Computed values

With MACE-MPA-0 (machine-learned potential), we obtain for MgCu2-type ZrZn2 (at 5 GPa) a lowest optical phonon at the zone centre (negative if imaginary) of 108.2 cm⁻¹.
With CHGNet 0.3.0 (machine-learned potential), we obtain for rhombohedral ordered Sr0.5Ca0.5O [R-3m, no. 166] (at 2 GPa) a lowest optical phonon at the zone centre (negative if imaginary) of 112.7 cm⁻¹.
With PET-OMat-S (machine-learned potential), we obtain for rhombohedral ordered Ge0.25Si0.75 [R3m, no. 160] (-2% biaxial strain in the (0001) plane) a lowest optical phonon at the zone centre (negative if imaginary) of 93.85 cm⁻¹.
With GFN1-xTB (tight binding), we obtain for a 2D sheet of platinum(IV) selenide (+0.5% uniaxial strain in its plane, at right angles to a shortest lattice vector) a lowest optical phonon at the zone centre (negative if imaginary) of 145.2 cm⁻¹.
Calculations on orthorhombic Ga2BP3 [Imm2, no. 44] (-1.5% biaxial strain in the (001) plane) with PBEsol yield a lowest optical phonon at the zone centre (negative if imaginary) of 99.40 cm⁻¹.
With PET-OMat-S (machine-learned potential), we obtain for a sheet of SnSe (+1% biaxial strain in its plane) a lowest optical phonon at the zone centre (negative if imaginary) of 47.17 cm⁻¹.
With SevenNet-l3i5 (machine-learned potential), we obtain for hexagonal IrCu intermetallic [P63/mmc, no. 194] a lowest optical phonon at the zone centre (negative if imaginary) of 45.72 cm⁻¹.
With PBEsol, we obtain for zinc-blende GaAs [F-43m] (-2% biaxial strain in the (001) plane) a lowest optical phonon at the zone centre (negative if imaginary) of 271.2 cm⁻¹.
Calculations on ilmenite-type LiNbO3 [R-3] (+2.4% biaxial strain in the (0001) plane, other dimensions held) with PBEsol yield a lowest optical phonon at the zone centre (negative if imaginary) of 122.2 cm⁻¹.
With PBE, we obtain for cubic Ni2CuSn intermetallic [F-43m, no. 216] a lowest optical phonon at the zone centre (negative if imaginary) of 147.7 cm⁻¹.
With MACE-MPA-0 (machine-learned potential), we obtain for orthorhombic Hg2MgSTe2 [Imm2, no. 44] (+2% uniaxial strain along [100]) a lowest optical phonon at the zone centre (negative if imaginary) of 18.57 cm⁻¹.
Calculations on orthorhombic Fe7Co intermetallic [Cmmm, no. 65] with MACE-MPA-0 (machine-learned potential) yield a lowest optical phonon at the zone centre (negative if imaginary) of 159.6 cm⁻¹.
Calculations on rhombohedral ordered Cd0.5Zn0.5Te [R3m, no. 160] with LDA yield a lowest optical phonon at the zone centre (negative if imaginary) of 34.24 cm⁻¹.
Calculations on a 2D sheet of ordered GaTe0.5Se0.5 (+2% uniaxial strain along a shortest lattice vector, other dimensions held) with PBE yield a lowest optical phonon at the zone centre (negative if imaginary) of 49.45 cm⁻¹.
Calculations on trigonal Hg3Zn3S5Se [P3m1, no. 156] with PET-OMat-S (machine-learned potential) yield a lowest optical phonon at the zone centre (negative if imaginary) of 22.09 cm⁻¹.
With EAM (force field), we obtain for dhcp gold a lowest optical phonon at the zone centre (negative if imaginary) of 34.07 cm⁻¹.
Calculations on hcp indium metal with MACE-MPA-0 (machine-learned potential) yield a lowest optical phonon at the zone centre (negative if imaginary) of 18.72 cm⁻¹.
With SevenNet-0 (machine-learned potential), we obtain for trigonal ordered Ga0.5Al0.5N [P3m1, no. 156] (-1% biaxial strain in the (11-20) plane) a lowest optical phonon at the zone centre (negative if imaginary) of 178.5 cm⁻¹.
Calculations on CuAu-ordered GaInP2 [P-4m2] with PBEsol yield a lowest optical phonon at the zone centre (negative if imaginary) of 78.45 cm⁻¹.
With PBE, we obtain for 4H-carborundum (-1.5% biaxial strain in the (0001) plane) a lowest optical phonon at the zone centre (negative if imaginary) of 190.5 cm⁻¹, a mean electronic relative permittivity of 7.071, a long-wavelength refractive index (mean over directions) of 2.659 and a birefringence (extraordinary less ordinary index) of 0.081. As measured, SiC (4-layer polytype, P63mc) has a size of the birefringence of 0.0543 (doped, at 584 nm, interference fringes in a prism). As measured, unstrained SiC (4-layer polytype, P63mc) has an electronic permittivity of 6.78 (along c, fit to measured refractive indices). As measured, unstrained SiC (4H, P63mc) has a refractive index of 2.7.
Calculations on BN [F-43m] (-3% uniaxial strain along [111]) with PBE+D4 yield a lowest optical phonon at the zone centre (negative if imaginary) of 1051 cm⁻¹.
With PBEsol, we obtain for YSc [P-6m2] (+2.4% biaxial strain in the (0001) plane) a lowest optical phonon at the zone centre (negative if imaginary) of 118.4 cm⁻¹.
With vdW-DF-cx, we obtain for MgIr2Ge [Fm-3m] a lowest optical phonon at the zone centre (negative if imaginary) of 141.0 cm⁻¹.
With MACE-MPA-0 (machine-learned potential), we obtain for rhombohedral lead bismuth tantalum oxide Pb2BiTaO6 [R-3, no. 148] a lowest optical phonon at the zone centre (negative if imaginary) of 14.04 cm⁻¹.